BaCa3Bi4S8F4, isolated sheet / HSE06@PBE / calculated energy gap 1.2 eV
antifluorite K2PtBr6, (111)-oriented surface, 18.3 Å slab / HSE06@PBE / calculated energy gap 2.3 eV
CdMnTe2 [#156], (11-20)-oriented surface, 4.5 Å slab / HSE (remark: not the ground state) / calculated energy gap 2.5 eV [lab value: bulk CdMnTe2 (alloy, F-43m): band gap 2.2 eV (293 K, optical absorption edge)]
CsCNS [#62] / GGA-PBE / calculated energy gap 4.3 eV